Calculated properties

When InAlO3 [R3c] is calculated with PBEsol, the density is 6.171 g/cm³, the mean distance to the nearest neighbour is 1.935 Å, the lattice constant a is 5.151 Å, the lattice constant c is 13.34 Å and the mean distance from In to its 6 nearest neighbours is 2.195 Å. When Ba3SrTaNbO9 [P3m1] is calculated with PBEsol, the density is 6.560 g/cm³, the mean distance to the nearest neighbour is 2.169 Å, the lattice constant a is 5.936 Å, the lattice constant c is 7.611 Å, the mean distance from Nb to its 6 nearest neighbours is 2.016 Å and the mean distance from Ta to its 6 nearest neighbours is 2.012 Å. When cubic Hf<sub>4</sub>Ni<sub>4</sub>Pb<sub>3</sub>Si [P-43m] is calculated with PBEsol, the density is 12.16 g/cm³, the mean distance to the nearest neighbour is 2.566 Å, the lattice constant a is 6.022 Å, the mean distance from Si to its 4 nearest neighbours is 2.479 Å and the mean distance from Pb to its 4 nearest neighbours is 2.653 Å. We ran PBEsol on ZrTi3S7O [Cm] and found that its density is 3.334 g/cm³, its mean distance to the nearest neighbour is 2.226 Å, its lattice constant a is 11.10 Å, its lattice constant b is 4.795 Å, its lattice constant c is 9.757 Å and its β of the conventional cell is 114.2 °. We ran r²SCAN on monoclinic Y<sub>4</sub>HfTi<sub>2</sub>SnO<sub>14</sub> [C2/m] and found that its density is 5.969 g/cm³, its mean distance to the nearest neighbour is 2.049 Å, its lattice constant a is 12.56 Å, its lattice constant b is 7.263 Å, its lattice constant c is 7.255 Å and its β of the conventional cell is 125.1 °. We ran PBEsol on tetragonal In<sub>4</sub>AlAs<sub>4</sub>Sb [I-4] and found that its density is 5.363 g/cm³, its mean distance to the nearest neighbour is 2.571 Å, its lattice constant a is 9.611 Å, its lattice constant c is 6.086 Å and its mean distance from As to its 4 nearest neighbours is 2.601 Å. When cubic Ca<sub>3</sub>SnTe<sub>4</sub> [Pm-3m] is calculated with PBEsol, the density is 4.942 g/cm³, the mean distance to the nearest neighbour is 3.157 Å, the lattice constant a is 6.315 Å, the mean distance from Sn to its 6 nearest neighbours is 3.157 Å and the mean distance from Ca to its 6 nearest neighbours is 3.157 Å. When luzonite-type InGa<sub>3</sub>N<sub>4</sub> is calculated with PBE, the density is 6.175 g/cm³, the mean distance to the nearest neighbour is 2.008 Å, the lattice constant a is 4.675 Å, the mean distance from Ga to its 4 nearest neighbours is 1.989 Å and the mean distance from In to its 4 nearest neighbours is 2.139 Å. When monoclinic Ag<sub>4</sub>Al<sub>3</sub>InTe<sub>8</sub> [C2] is calculated with r²SCAN, the density is 5.430 g/cm³, the mean distance to the nearest neighbour is 2.684 Å, the lattice constant a is 9.064 Å, the lattice constant b is 12.27 Å, the lattice constant c is 9.064 Å and the β of the conventional cell is 90.00 °. We ran PBEsol on TiAlGa2O6 [R3] and found that its density is 5.327 g/cm³, its mean distance to the nearest neighbour is 1.918 Å, its lattice constant a is 4.993 Å, its lattice constant c is 13.44 Å, its mean distance from Ga to its 6 nearest neighbours is 2.015 Å and its mean distance from Ti to its 6 nearest neighbours is 2.040 Å. We ran PBE on L12 Ag3Au [Pm-3m] and found that its density is 12.15 g/cm³, its mean distance to the nearest neighbour is 2.930 Å, its lattice constant a is 4.144 Å, its mean distance from Au to its 12 nearest neighbours is 2.930 Å and its mean distance from Ag to its 12 nearest neighbours is 2.930 Å. We ran PBE on Ti2NiMnO6 [R3] (remark: not the ground state) and found that its density is 4.780 g/cm³, its mean distance to the nearest neighbour is 1.911 Å, its lattice constant a is 5.124 Å, its lattice constant c is 14.00 Å, its mean distance from Mn to its 6 nearest neighbours is 2.165 Å and its mean distance from Ni to its 6 nearest neighbours is 2.083 Å. We ran PBEsol on cubic NbW<sub>7</sub>C<sub>8</sub> [Fm-3m] and found that its density is 14.81 g/cm³, its mean distance to the nearest neighbour is 2.171 Å, its lattice constant a is 8.715 Å, its mean distance from Nb to its 6 nearest neighbours is 2.200 Å and its mean distance from W to its 6 nearest neighbours is 2.176 Å. When monoclinic In<sub>3</sub>Ga<sub>3</sub>P<sub>5</sub>Sb [Pm] is calculated with PBE, the density is 4.592 g/cm³, the mean distance to the nearest neighbour is 2.474 Å, the lattice constant a is 7.183 Å, the lattice constant b is 4.133 Å, the lattice constant c is 10.11 Å and the β of the conventional cell is 90.56 °. When hexagonal Hf<sub>3</sub>MoW<sub>2</sub>N<sub>6</sub> [P-62m] is calculated with r²SCAN, the density is 13.88 g/cm³, the mean distance to the nearest neighbour is 2.179 Å, the lattice constant a is 5.119 Å, the lattice constant c is 5.708 Å, the mean distance from W to its 6 nearest neighbours is 2.135 Å and the mean distance from Mo to its 6 nearest neighbours is 2.170 Å. When CsCdIBr2 [P4/mmm] is calculated with r²SCAN, the density is 4.779 g/cm³, the mean distance to the nearest neighbour is 3.059 Å, the mean distance from Br to its 2 nearest neighbours is 2.794 Å and the mean distance from I to its 2 nearest neighbours is 2.960 Å. We ran PBEsol on tetragonal Mg<sub>2</sub>CdPbF<sub>8</sub> [I4/mmm] and found that its density is 5.746 g/cm³, its mean distance to the nearest neighbour is 2.249 Å, its lattice constant a is 5.254 Å, its lattice constant c is 10.89 Å, its mean distance from Cd to its 8 nearest neighbours is 2.343 Å and its mean distance from Pb to its 8 nearest neighbours is 2.444 Å. We ran PBEsol on hexagonal CoNb<sub>3</sub>S<sub>6</sub> [P6<sub>3</sub>22] and found that its density is 5.510 g/cm³, its mean distance to the nearest neighbour is 2.330 Å, its lattice constant a is 5.683 Å, its lattice constant c is 11.42 Å and its mean distance from Nb to its 6 nearest neighbours is 2.461 Å. In the lab, it shows a density of 5.14 g/cm³ (X-ray) and a = 5.76, c = 11.86 Å (single crystal, single-crystal X-ray diffraction). We ran PBEsol on orthorhombic Al<sub>3</sub>GaP<sub>3</sub>As [Amm2] and found that its density is 3.151 g/cm³, its mean distance to the nearest neighbour is 2.375 Å, its lattice constant a is 3.902 Å, its lattice constant b is 7.802 Å, its lattice constant c is 11.03 Å and its mean distance from Ga to its 4 nearest neighbours is 2.391 Å. When cubic K<sub>4</sub>I<sub>3</sub>Cl [Pm-3m] is calculated with PBEsol, the density is 2.928 g/cm³, the mean distance to the nearest neighbour is 3.437 Å, the lattice constant a is 6.873 Å, the mean distance from I to its 6 nearest neighbours is 3.437 Å and the mean distance from Cl to its 6 nearest neighbours is 3.437 Å. We ran PBEsol on tetragonal LiAg [P4/mmm] and found that its density is 6.357 g/cm³, its mean distance to the nearest neighbour is 2.691 Å, its mean distance from Li to its 12 nearest neighbours is 2.827 Å and its mean distance from Ag to its 12 nearest neighbours is 2.827 Å. When LiAg (CsCl type, Pm-3m) is measured, the density is 5.99 g/cm³. When tetragonal PtAu [P4/mmm] is calculated with PBEsol, the density is 20.20 g/cm³, the mean distance to the nearest neighbour is 2.817 Å, the mean distance from Pt to its 12 nearest neighbours is 2.835 Å and the mean distance from Au to its 12 nearest neighbours is 2.835 Å. We ran PBE on cubic NaGa<sub>3</sub> [Fm-3m] and found that its density is 4.797 g/cm³, its mean distance to the nearest neighbour is 2.966 Å, its lattice constant a is 6.850 Å and its mean distance from Ga to its 8 nearest neighbours is 2.966 Å. We ran PBE on orthorhombic InAlAsP [Pmn2<sub>1</sub>] and found that its density is 4.154 g/cm³, its mean distance to the nearest neighbour is 2.464 Å, its lattice constant a is 4.110 Å, its lattice constant b is 8.291 Å, its lattice constant c is 5.811 Å and its mean distance from P to its 4 nearest neighbours is 2.465 Å.